DFT results

Al5Ti3 (Cmmm) | r2SCAN meta-GGA | volume 15.9 Å3/atom
BiCuTe (Pmn21) | DFT-LDA | volume 24.4 Å3/atom
CaO6Sc2Sn (R3) | MACE-MPA-0 (machine-learned potential) | volume 12.9 Å3/atom
CuK2RbSe2 (I4/mmm) | PBEsol+D3 | volume 35.8 Å3/atom
AsGa4N2P (I-42m) | DFT (PBEsol) | volume 15.9 Å3/atom
AuMnS2 (R-3m) | DFT (PBEsol) | volume 16.5 Å3/atom
Cu3O (P-31m) | r2SCAN-L | volume 10.9 Å3/atom
HfS2Sn (R-3m) | PET-OMat-S (machine-learned potential) | volume 23.9 Å3/atom
MnReRh4Al6 (I4/mmm) | rMS-RPBEl | volume 13.5 Å3/atom
Au3C6LiNa2 (R32) | SevenNet-l3i5+D3(BJ) (machine-learned potential) | volume 18.4 Å3/atom
ordered InTe0.5Se0.25S0.25 (R3m) | r2SCAN+rVV10 | volume 31.6 Å3/atom
CaMgSn (P4/nmm) | r2SCAN meta-GGA | volume 27.5 Å3/atom [measured: CaMgSn (Pnma): volume = 26.68 Å³/atom (diffraction)]
AlB2-type BaGa2 | DFT (PBEsol) | volume 27.8 Å3/atom
GaLaPd2 (R-3m) | DFT (PBEsol) | volume 20.1 Å3/atom
ClLiO2 (Cmcm), at 3 GPa | DFT-LDA | volume 11.4 Å3/atom [measured: ClLiO2 (P42/ncm) at ambient pressure: volume = 14.35 Å³/atom (293 K, diffraction)]
CuNiPt10 (Imm2) | HSE06 hybrid DFT (remark: doubtful) | volume 14.9 Å3/atom